DFT results

Within HSE06, U2ClF6 (C2/m) is found to have a theoretical bandgap of 0.20 eV.
Within r2SCAN, Mo3Zn3N (Fd-3m) is found to have an avg. Bader charge (Mo) of 0.67 e, an avg. Bader charge (Zn) of -0.16 e and an avg. Bader charge (N) of -1.54 e.
Within r2SCAN+rVV10, CsRbBeBr4 (P21/m) is found to have a ΔH_f of -1.73 eV atom⁻¹.
Within r2SCAN, La4MgSn12 (Im-3m) is found to have a reflectance (λ = 450 nm) of 66 %, a reflectance (λ = 550 nm) of 65 %, a reflectance (λ = 633 nm) of 67 % and a reflectance (λ = 650 nm) of 68 %.
Within HSE06, Ba1 O6 Ru1 Te1 (P312) is found to have a theoretical E_g (direct) of 2.18 eV.
Sc4CoSe (Pnma) was studied in r2SCAN, where its partial DOS of Sc 3d states at E_F per eV and Sc atom equals 0.75, its partial DOS of Co 3d states at E_F per eV and Co atom equals 0.39 and its partial DOS of Se 4p states at E_F per eV and Se atom equals 0.028.
RbSn3Cl7 (C2/m) was studied in r2SCAN+rVV10, where its Rb 4p orbital occupancy per atom equals 6.0, its occupied Rb 4p band centre relative to the VBM equals -10.00 eV, its Sn 5s orbital occupancy per atom equals 2.0, its occupied Sn 5s band centre relative to the VBM equals -4.68 eV, its Sn 5p orbital occupancy per atom equals 1.3 and its Cl 3p orbital occupancy per atom equals 5.5.
Ir1 O8 P2 Rb1 (R-3) was studied in r2SCAN, where its cell volume per atom equals 14.4 Å³/atom.
Al4 Au3 Rh1 Y2 (P-4m2) was studied in r2SCAN, where its product of resistivity and electron mean free path along the least favourable axis equals 28.4 ×10⁻¹⁶ Ω m².
ordered CeTe0.5Se1.5 (Pma2) was studied in r2SCAN+rVV10, where its μ_0M_s equals 0.15 T and its spin polarisation P(E_F) equals 6 %.
Rb2PoSe4 (C2/m) was studied in HSE06, where its theoretical bandgap equals 1.63 eV.
K2 Pb1 Te6 Th2 (C2/m) was studied in HSE06, where its theoretical E_g (direct) equals 2.61 eV, its theoretical band gap in the presence of spin-orbit coupling equals 2.29 eV and its theoretical minimum direct band gap with spin-orbit coupling equals 2.48 eV.
Within r2SCAN+U+rVV10, Cl6 Fe1 K3 Na1 (C2/m) (remark: elastically unstable) is found to have a C46 of -0.7 GPa.
Within r2SCAN+rVV10, Sr2Ca2Sb2O (I4/mmm) is found to have a ΔH_f of -1.92 eV atom⁻¹.
Within r2SCAN, Pd2 Sb2 Y1 (P4/nmm) is found to have an avg. Bader charge (Y) of 1.77 e, an avg. Bader charge (Pd) of -0.76 e and an avg. Bader charge (Sb) of -0.13 e.
Within r2SCAN, Ga1 Pt1 Si1 (F-43m) is found to have a ΔH_f of -0.54 eV atom⁻¹.
Within r2SCAN+rVV10, Hg2 S1 Se2 Tl2 (P-1) is found to have an EFG tensor eigenvalue V_zz for Tl of 16.8 ×10²¹ V/m², an electric field gradient asymmetry η at the thallium nucleus of 0.60, an EFG tensor eigenvalue V_zz for Se of -19.5 ×10²¹ V/m², an electric field gradient asymmetry η at the selenium nucleus of 0.86, an EFG tensor eigenvalue V_zz for S of 11.4 ×10²¹ V/m² and an electric field gradient asymmetry η at the sulfur nucleus of 0.26.
ordered Cs0.5Rb0.5BeAs (Cm) was studied in r2SCAN+rVV10, where its magnitude of the Rb quadrupole coupling constant equals 9.04 MHz and its highest pure quadrupole resonance frequency of rubidium equals 4.54 MHz.
Ag3 Se3 Y1 (P-31m) was studied in r2SCAN, where its cell volume per atom equals 23.7 Å³/atom.
B2 Ga1 Ni8 (C2/m) was studied in r2SCAN, where its product of resistivity and electron mean free path along the least favourable axis equals 13.6 ×10⁻¹⁶ Ω m².
BaZrF6 (R-3) was studied in r2SCAN, where its mean Bader atomic volume of barium equals 23.4 Å³, its mean Bader atomic volume of zirconium equals 9.8 Å³ and its mean Bader atomic volume of fluorine equals 14.3 Å³.
Within r2SCAN+rVV10, C1 Nb2 Se2 (R-3m) is found to have an average interband ε₂ between 800 and 2500 nm of 21.
hcp In (P63/mmc) was studied in r2SCAN, where its EFG tensor eigenvalue V_zz for In equals 0.54 ×10²¹ V/m², its electric field gradient asymmetry η at the indium nucleus equals 0.00, its magnitude of the In quadrupole coupling constant equals 10.2 MHz and its highest pure quadrupole resonance frequency of indium equals 1.69 MHz. As measured, In (I4/mmm) has a quadrupole coupling of 45.24 MHz (for In, for ¹¹⁵In, at 4.2 K, by nuclear quadrupole resonance, on a polycrystal).
Within r2SCAN, NiRh2Zn4 (I4/mmm) is found to have a ΔH_f of -0.36 eV atom⁻¹.